Calculated properties

| compound | space group | system | observed | functional | remark | result |
|---|---|---|---|---|---|---|
| KCu3WS4 | P2 | - | - | r2SCAN | - | net spin moment 0.00 μB/atom |
| LiTi3CN3 | Pmmm | - | - | r2SCAN | - | computed bandgap 0.00 eV |
| hexagonal ordered CaTe0.5S0.5 | P63/mmc, hexagonal | - | - | r2SCAN+rVV10 | - | net spin moment 0.00 μB/atom |
| GaOF | Pmmn | atoms: as cut | - | G0W0@r2SCAN | - | computed G₀W₀ quasiparticle band gap 6.18 eV |
| tetragonal BeAg2SiTe4 | I-4, tetragonal | carriers: holes | - | HSE06 with spin-orbit coupling where it matters, at 300 K | - | valence-band DOS effective mass m_d* from HSE06 0.39 m_0 |
| CaNi2Al3 | P6/mmm | - | - | r2SCAN | - | computed bandgap 0.00 eV |
| MnP-type RhSb (101) surface | - | - | - | r2SCAN | - | work function φ 4.84 eV |
| tetragonal MnWTaSi6 | I4mm, tetragonal | - | - | r2SCAN | the magnetic order is undecided | net spin moment 0.15 μB/atom |
| Be2SnSiAs4 | I-4 | - | - | HSE06 | - | computed bandgap 1.30 eV |
| orthorhombic Pd2LaBa | Pmmn, orthorhombic | - | - | r2SCAN+rVV10 | - | ρ 7.36 g cm⁻³; formation energy ΔE_cp relative to the most competing phases 9 meV/atom; cohesive energy E_c 4.53 eV per atom; DOS(E_F) 0.71 per eV per atom |
| MnP-type PtGe | Pnma, orthorhombic | - | formation enthalpy = -90.79 kJ/mol, or -0.4705 eV/atom (direct synthesis calorimetry) | r2SCAN+rVV10 | - | formation energy per atom -0.47 eV per atom |
| monoclinic Ru2Tm3La2 (110) surface | C2/c, monoclinic | - | - | r2SCAN | - | γ_surf 0.99 J m-2 |
| monoclinic TaScYb2O6 | P21/c, monoclinic | - | - | r2SCAN | - | bulk elastic modulus 178 GPa |
| 1T-HfS2 | - | - | - | r2SCAN+rVV10 | - | volume 22.4 Å³ per atom |
| Mg3Mo4N8 | P63/mmc | neutral N vacancy | - | r2SCAN | - | vacancy-induced change in total magnetic moment 0.00 μ_B |
| Ca2BiI | R-3m | - | - | r2SCAN+rVV10 | - | electron effective mass in the lightest direction 0.40 m_0; m*_e along the heaviest axis 0.43 m_0; energy of the next band above the CBM at the same k-point, relative to the CBM 1.18 eV; minimum CB to CB+1 separation ΔE_min around the CBM 1.08 eV; splitting between the spin-up and spin-down conduction band minima 0.00 eV; minimum eigenvalue of the hole effective-mass tensor 0.87 m_0 |
| monoclinic ZnAg2SiO4 | Pc, monoclinic | - | - | HSE06 | - | computed bandgap 2.24 eV |
| triclinic MgCu5Ba6Li5Ge4Si2S24 | P1, triclinic | - | - | r2SCAN | - | net spin moment 0.00 μB/atom |
| monoclinic InBaKP2 | C2/m, monoclinic | - | - | r2SCAN+rVV10 | - | volume 30.4 Å³ per atom |
| tetragonal Rh4CsGe3 | P4/nmm, tetragonal | - | - | r2SCAN+rVV10 | - | ρ 7.56 g cm⁻³; formation energy ΔE_cp relative to the most competing phases 60 meV/atom; cohesive energy E_c 4.96 eV per atom; DOS(E_F) 0.53 per eV per atom |
| hexagonal AgPt | P-6m2, hexagonal | - | - | r2SCAN | - | computed bandgap 0.00 eV |
| cubic Ga2NiCo | Fm-3m, cubic | treated as non-magnetic | - | r2SCAN | - | formation energy per atom -0.22 eV per atom |
| tetragonal Fe4GeSiB2 | I4/mcm, tetragonal | - | - | r2SCAN | - | computed bandgap 0.00 eV |
| monoclinic Ba40MoCBi15O15 | Cm, monoclinic | - | - | r2SCAN+rVV10 | - | volume 34.2 Å³ per atom |
| cubic In2AgO4 | Fd-3m, cubic | neutral O vacancy (V_O), O-rich regime | - | r2SCAN | - | E_form 0.78 eV |
| Ti4Pt2C3 | R-3m | - | - | r2SCAN | - | formation energy per atom -0.91 eV per atom |
| orthorhombic SeO2 | P212121, orthorhombic | - | SeO2 (P42/mbc): formation enthalpy = -225 kJ/mol (298 K) | r2SCAN+rVV10 | - | formation energy per atom -0.73 eV per atom |
| tetragonal HfSc2CdSr2Ba2O8Te2 | I-4m2, tetragonal | - | - | r2SCAN | - | bulk elastic modulus 90 GPa |
| tetragonal Nb2N3 | P-4m2, tetragonal | face: (0 0 1) | - | r2SCAN | - | surface energy of the most stable (001) termination 1.48 J m-2; (001) work function for the energetically most favorable termination 5.29 eV |
| monoclinic NbTlO4 | P2/c, monoclinic | neutral O vacancy (V_O), O-rich regime | - | PBE0 | - | E_form 2.13 eV |
| tetragonal CuLa15O24 | I4/m, tetragonal | - | - | HSEsol | - | formation energy per atom -3.38 eV per atom |
| hexagonal WTiC2 | P63/mmc, hexagonal | - | - | r2SCAN | - | volume 10.1 Å³ per atom |